Task: estimate the r2SCAN result for a neutral titanium-on-tantalum antisite ($\mathrm{Ti_{Ta}}$) (site 3 of 4) in trigonal C$_{4}$NbTa$_{4}$Ti$_{3}$ (space group P3m1) (pure-element reservoirs, 48-atom supercell).
Answer: defect formation energy -0.14 eV

Q: What does SG4 give for trigonal ordered Sr$_{0.25}$Ca$_{0.75}$Zn$_{2}$ (space group P3m1)?
A: The density of states within about 0.4 eV of the Fermi level is 0.473 states/eV per atom.

Task: estimate the r2SCAN+rVV10 result for the (010) surface of orthorhombic InO$_{4}$W (space group Cmmm) (10.5 Å thick film).
Answer: work function 4.32 eV

Q: What does r2SCAN give for a lead-on-aluminum substitution ($\mathrm{Pb_{Al}}$) in monoclinic AlAs$_{2}$Ga$_{2}$P (space group C2) (1 out of 6)?
A: The lattice constant a is 5.638 Å, the lattice constant b is 16.93 Å, the lattice constant c is 5.648 Å, the mean distance from the doped site to its 4 nearest neighbours is 2.715 Å and the change in volume per atom is 2.382 %.

Q: What does PBEsol give for orthorhombic BaGeMg (space group Pnma)?
A: The volume is 27.5 Å³ per atom.
Measurements on BaGeMg (P4/nmm) find a volume of 28.42 Å³/atom (diffraction).

Q: What does r2SCAN give for a (11$\bar{2}$0) surface slab of Cl$_{2}$CuK (ca. 10 Å thick, in the ordered crystal's own setting, outermost K sites occupied by Cs)?
A: The calculated band gap is 3.43 eV.

Q: What does HSE06 give for the (100) surface of orthorhombic Mg$_{2}$O$_{3}$Zn (space group Cmc2$_{1}$) (9.8 Å thick film)?
A: The surface energy is 1.44 J/m².

Q: What does r2SCAN+rVV10 give for a tantalum-on-vanadium substitution ($\mathrm{Ta_{V}}$) (site 2 of 3) in trigonal Ba$_{5}$O$_{14}$V$_{5}$ (space group P$\bar{3}$m1) (1 out of 5)?
A: The density of states within about 0.4 eV of the Fermi level is 0.234 states/eV per atom, the spin polarisation near the Fermi level is 92.42 %, the net spin moment of the cell is 7 μB and the largest spin moment on one atom is 1.771 μB.

Task: estimate the OFR2 result for a tantalum-on-nickel substitution ($\mathrm{Ta_{Ni}}$) (site 1 of 2) in alpha-MoNiO$_{4}$ (space group C2/m) (1 out of 4) (remark: doubtful: it includes the strain energy of another functional's geometry).
Answer: substitution energy -3.21 eV

Q: What does HSE06 give for a neutral In vacancy (11-fold site) in ZrIrIn5 (space group P4/mmm) (28-atom cell, from the pure elements) (remark: doubtful: it includes the strain energy of another functional's geometry)?
A: The defect formation energy is 0.81 eV.

Q: What does r2SCAN give for monoclinic GeMo$_{2}$Si$_{5}$Ti (space group C2)?
A: The mean distance from Ge to its 10 nearest neighbours is 2.657 Å and the mean distance from Si to its 10 nearest neighbours is 2.645 Å.

Task: estimate the r2SCAN+SOC result for a lanthanum-on-titanium substitution ($\mathrm{La_{Ti}}$) (15-fold site) in hexagonal Ge$_{3}$Ti$_{5}$ (space group P6$_{3}$/mcm) (1 out of 20).
Answer: density of states within about 0.4 eV of the Fermi level 0.722 states/eV per atom

Task: estimate the r2SCAN+D3(BJ)-ATM result for the (001) surface of orthorhombic Cs$_{3}$FH$_{2}$ (space group Immm) (6.5 Å thick film).
Answer: surface energy 0.29 J/m²

Task: estimate the r2SCAN result for a platinum-on-rhodium substitution ($\mathrm{Pt_{Rh}}$) in cubic CuRhV$_{6}$ (space group Pm$\bar{3}$) (1 out of 4).
Answer: lattice constant a 4.717 Å, mean distance from the doped site to its 12 nearest neighbours 2.652 Å and change in volume per atom 0.356 %

Q: What does DD-RSH-CAM give for P substituting for S (site 2 of 2) in KHS (space group Pmc21) (1 in 8)?
A: The calculated gap between filled and empty levels is 4.038 eV and the net spin moment of the cell is 1 μB.

Task: estimate the HSE06+D3(BJ) result for a neutral sulfur vacancy ($\mathrm{V_{S}}$) (site 1 of 5) in monoclinic ordered Hf$_{0.75}$Zr$_{0.25}$S$_{1.25}$Te$_{0.75}$ (space group Pm) (24 atoms per supercell).
Answer: calculated gap between filled and empty levels 0.094 eV

Q: What does HISS give for a (100) surface slab of Ni$_{2}$Si (approximately 8 Å thick, with Pd on the outermost Ni sites)?
A: The density of states within about 0.2 eV of the Fermi level is 0.210 states/eV per atom.

Task: estimate the PBEsol result for Ta4FeRh (space group P4/mcc) (remark: without LO-TO splitting).
Answer: top optical phonon 326 cm⁻¹

Task: estimate the r2SCAN+D3(BJ) result for a nitrogen-on-sulfur substitution ($\mathrm{N_{S}}$) (site 1 of 8) in trigonal Hf$_{2}$NbS$_{8}$Zr (space group P3m1) (1 out of 24).
Answer: lattice constant a 3.564 Å, lattice constant c 23.20 Å, mean distance from the doped site to its 3 nearest neighbours 2.040 Å and change in volume per atom -1.933 %

Q: What does LDA give for the (110) surface of Ti2MnIn (space group P4/mmm) (8.5 Å film)?
A: The work function is 4.63 eV.

Q: What does r2SCAN give for the (100) surface of monoclinic MnV$_{10}$ (space group C2/m) (13.7 Å thick film)?
A: The density of states within about 0.2 eV of the Fermi level is 1.303 states/eV per atom.

Q: What does HSE06 give for a neutral F interstitial in RbGeSbBr6 (space group P312) (27-atom cell) (remark: doubtful)?
A: The net spin moment of the cell is 1 μB.

Task: estimate the mTASK result for a sheet of Pt3SeS5 (space group Cm) (1 layer) (remark: doubtful).
Answer: mean electron mass 0.63 electron masses

Q: What does PBEsol give for the (11-20) facet of RbErO2 (space group R-3m, No. 166) (5.2 Å thick layer)?
A: The net moment is 0.75 μB per atom.